Crystal	Space group	Case	Functional	Remark	Result	measured
rhombohedral Sb2STe2	R3m	2D sheet, number of layers: 3	PBE+D3(BJ)	doubtful	ionization energy 3.95 eV	-
chalcopyrite AgGaS2	-	-	LDA	-	length of lattice vector a 5.592 Å; cell parameter along the c axis 10.50 Å	a = 5.755 Å
monoclinic CoCu	C2/m	-	MEAM (force field)	-	Hill shear modulus 70.39 GPa; aggregate Young's modulus Y (VRH) 185.8 GPa	-
trigonal TaWS2Se2	P3m1	neutral Vac_{S} (next to 3 Ta), 24-atom cell, chemical potentials of the pure elements	r2SCAN	doubtful: it includes the strain energy of another functional's geometry	formation enthalpy 3.05 eV	-
triclinic ordered TiSn0.5Ge0.5O4	P-1	-	rigid-ion Morse (force field)	-	mean atomic volume 10.5 Å³ per atom	-
B20 NiSi	P2_13	Fe_{Ni}, 1-in-16 replacement	PET-OMat-S (machine-learned potential)	-	ΔE_sub -0.57 eV	-
tetragonal CrTaO4	I4_1md	-	PBE+rVV10L+U	-	net spin moment 0.50 μ_B/atom	-
monoclinic HfO2	-	-	r2SCAN	-	calculated max. energy gap near EF 4.591 eV; calculated E_LUMO − E_HOMO 4.591 eV	band gap 5.7 eV (monoclinic)
orthorhombic NbWSSe3	Pmm2	vanadium substituting for Nb (next to 4 S and 2 Se), 1-in-4 replacement	r²SCAN+rVV10	doubtful: the cells may differ in a second way, such as a distortion that only some of them made, so their differences needn't come from the stated change	ΔE_sub 0.80 eV	-
orthorhombic ordered Sn0.5Ge0.25Si0.25O2	Cmm2	neutral Vac_{O} (site 3 of 4), 24-atom supercell	PBE0	-	calculated max. energy gap near EF 2.933 eV; calculated E_LUMO − E_HOMO 2.933 eV	-
trigonal MnCoS2	P-3m1	(10-10)-oriented surface, 8.5 Å thick film	PBE	doubtful: it includes the strain energy of another functional's geometry	surface energy σ 0.55 J m⁻²	-
trigonal ordered Mg0.5Zn0.5Te	P3m1	(11-20)-oriented surface, 6.6 Å thick film	WC	-	electron affinity 3.34 eV	-
rhombohedral ordered In0.5Ga0.5Se0.5Te0.5	R3m	2D sheet, number of layers: 3	SCAN	-	calculated lowest direct bandgap 0.839 eV	-
alpha-quartz SiO2	P3_121	-	r2SCAN	-	mean atomic volume 12.6 Å³ per atom	volume 12.62 Å³/atom (diffraction)
rhombohedral ordered Cd0.6Hg0.4Te	R3m	-	PBE	-	length of lattice vector a 4.695 Å; cell parameter along the c axis 57.42 Å	-
monoclinic InScAl2O6	P2_1/c	(010)-oriented surface, 7.7 Å thick film	PBEsol	-	ionization energy 6.31 eV	-